DFT results

PBEsol run on SrAgO2 in C2/m, Au atom occupying an Ag lattice site (10-fold site), site fraction 1/6 finished: calculated widest gap in the density of states around E_F = 0.698 eV, calculated HOMO-LUMO gap = 0.698 eV
PBEsol run on Sc4SbTeSeS in P2/m finished: aggregate compressional wave velocity V_P = 5.289 km s⁻¹, S-wave velocity of the polycrystalline material = 3.033 km s⁻¹, elastic Debye temperature θ_D = 362.4 K
HSE06@PBE run on Ba2YNbO6 in Fm-3m, (110) surface plane, thickness t = 8.9 Å finished: calculated lowest direct bandgap = 3.786 eV [experiment: bulk Ba2YNbO6 (Fm-3m): band gap = 3.8 eV (powder, diffuse reflectance)]
r²SCAN run on CsSnSb in P63mc, Bi substituting for Sb, 1 in 8 finished: substitution energy = 0.22 eV
PBEsol run on LaCoAl in Pbcm finished: DOS near E_F (about ±0.4 eV) = 0.773 states/eV per atom
LDA run on Sn3Br2I4 in P-3m1 finished: calculated widest gap in the density of states around E_F = 1.497 eV, calculated HOMO-LUMO gap = 1.497 eV
HSE06 run on LaRh4Sn6 in I-42m, (001) surface plane, thickness t = 14.4 Å finished: work function Φ = 4.69 eV
LDA run on Bi3InS6 in P21/m, (010) surface plane, thickness t = 8.0 Å finished: IP = 5.56 eV
r²SCAN run on CaNiRuGe2 in I-4m2, neutral interstitial N atom, supercell size: 25 atoms finished: largest atomic shift in the host crystal = 0.479 Å
r²SCAN run on Ti2Al3 in Fmmm finished: DOS near E_F (about ±0.4 eV) = 0.646 states/eV per atom
r2SCAN+D3(BJ) run on In2SeS in Pmn21, two-dimensional structure, 3-layer finished: IP = 5.96 eV
PBEsol run on Nb4Mn4Ru4AlGa3 in P-43m finished: DOS near E_F (about ±0.4 eV) = 0.838 states/eV per atom, spin polarization around the Fermi energy = -62.53 %, maximum local spin moment = 0.932 Bohr magnetons, formation energy referenced to the F-43m phases of NbMnRuGa and NbMnRuAl = -0.398 meV per atom